GGA-PBE run on fcc copper finished: polycrystalline Poisson's ratio ν (Hill average) = 0.340, polycrystalline longitudinal elastic wave velocity vl = 4.835 km/s, transverse sound velocity vt of the polycrystalline aggregate = 2.378 km/s, ΘD (elastic) = 348.4 K [measured: Poisson's ratio 0.33 (fcc, polycrystal), longitudinal speed of sound 4620 m/s (mode not stated in source), transverse speed of sound 2270 m/s (298 K, rolled), Debye temperature 315 K (fcc, mean value)]
r2SCAN+D4 run on cubic beryllium selenide (space group F-43m), on the lattice of BeS finished: polycrystalline Poisson's ratio ν (Hill average) = 0.300, polycrystalline longitudinal elastic wave velocity vl = 6.915 km/s, transverse sound velocity vt of the polycrystalline aggregate = 3.698 km/s, ΘD (elastic) = 506.5 K
GGA-PBEsol run on β-strontium dibromide (space group Fm-3m) finished: polycrystalline Poisson's ratio ν (Hill average) = 0.340, polycrystalline longitudinal elastic wave velocity vl = 3.339 km/s, transverse sound velocity vt of the polycrystalline aggregate = 1.643 km/s, ΘD (elastic) = 172.0 K
r2SCAN meta-GGA run on cubic Ru3Sb (space group Pm-3m) finished: polycrystalline Poisson's ratio ν (Hill average) = 0.373, polycrystalline longitudinal elastic wave velocity vl = 5.442 km/s, transverse sound velocity vt of the polycrystalline aggregate = 2.449 km/s, ΘD (elastic) = 332.8 K
r2SCAN meta-GGA run on Hf3VN4 (space group Pm-3m) (remark: doubtful) finished: polycrystalline Poisson's ratio ν (Hill average) = 0.261, polycrystalline longitudinal elastic wave velocity vl = 6.516 km/s, transverse sound velocity vt of the polycrystalline aggregate = 3.707 km/s, ΘD (elastic) = 552.7 K
GGA-PBEsol run on cubic Sr3GeSe4 (space group Pm-3m) finished: polycrystalline Poisson's ratio ν (Hill average) = 0.254, polycrystalline longitudinal elastic wave velocity vl = 4.222 km/s, transverse sound velocity vt of the polycrystalline aggregate = 2.425 km/s, ΘD (elastic) = 264.0 K
GGA-PBEsol run on cubic strontium titanium oxide finished: polycrystalline Poisson's ratio ν (Hill average) = 0.238, polycrystalline longitudinal elastic wave velocity vl = 8.141 km/s, transverse sound velocity vt of the polycrystalline aggregate = 4.772 km/s, ΘD (elastic) = 691.4 K [measured: Poisson's ratio 0.23, longitudinal speed of sound 8.029 km/s (perovskite, 298 K, Hill average of single-crystal elastic constants, ultrasonic pulse), transverse speed of sound 4.778 km/s (perovskite, cubic, 298 K, Hill average of single-crystal constants, ultrasonic pulse), Debye temperature 689.6 K (perovskite, 298 K, from elastic constants, from room-temperature elastic constants)]
GGA-PBEsol run on Ta (space group Im-3m) finished: polycrystalline Poisson's ratio ν (Hill average) = 0.344, polycrystalline longitudinal elastic wave velocity vl = 4.236 km/s [measured: Poisson's ratio 0.35 (body-centered cubic), longitudinal speed of sound 4.1 km/s (polycrystal, 293 K)]
GGA-PBE run on full-Heusler AlFe2Nb (space group Fm-3m) finished: polycrystalline Poisson's ratio ν (Hill average) = 0.249, polycrystalline longitudinal elastic wave velocity vl = 7.186 km/s, transverse sound velocity vt of the polycrystalline aggregate = 4.156 km/s, ΘD (elastic) = 584.8 K
GGA-PBEsol run on vacancy-ordered double perovskite cesium hexachlorotungstate(IV) finished: polycrystalline Poisson's ratio ν (Hill average) = 0.274, polycrystalline longitudinal elastic wave velocity vl = 2.409 km/s, transverse sound velocity vt of the polycrystalline aggregate = 1.344 km/s, ΘD (elastic) = 146.0 K
GFN1-xTB (tight binding) run on cubic vanadium mononitride finished: polycrystalline Poisson's ratio ν (Hill average) = 0.370, polycrystalline longitudinal elastic wave velocity vl = 5.823 km/s, transverse sound velocity vt of the polycrystalline aggregate = 2.645 km/s, ΘD (elastic) = 438.3 K [measured: Debye temperature 420 K (B1, calorimetric, computed per mole of metal atoms, not per mole of all atoms, low-temperature specific heat); VN (Fm-3m): Poisson's ratio 0.256 (film, VRH average of measured elastic constants)]
GGA-PBEsol run on SC16 gallium(III) arsenide (remark: doubtful) finished: polycrystalline Poisson's ratio ν (Hill average) = 0.234 [measured: GaAs (F-43m): Poisson's ratio 0.244 (isotropic average of measured elastic constants)]
GGA-PBE run on cubic ScInCs2Br6 (space group Fm-3m) finished: polycrystalline Poisson's ratio ν (Hill average) = 0.372
DFT-LDA run on β-dimagnesium silicide finished: polycrystalline Poisson's ratio ν (Hill average) = 0.193, polycrystalline longitudinal elastic wave velocity vl = 7.689 km/s, transverse sound velocity vt of the polycrystalline aggregate = 4.744 km/s, ΘD (elastic) = 566.4 K [measured: Poisson's ratio 0.18, Debye temperature 450 K (300 K)]
GGA-PBE run on CsRbPtI6 (space group F-43m) finished: polycrystalline Poisson's ratio ν (Hill average) = 0.279, polycrystalline longitudinal elastic wave velocity vl = 1.744 km/s, transverse sound velocity vt of the polycrystalline aggregate = 0.966 km/s, ΘD (elastic) = 90.27 K
r2SCAN meta-GGA run on cubic Mo2NbNi (space group Fm-3m) finished: polycrystalline Poisson's ratio ν (Hill average) = 0.402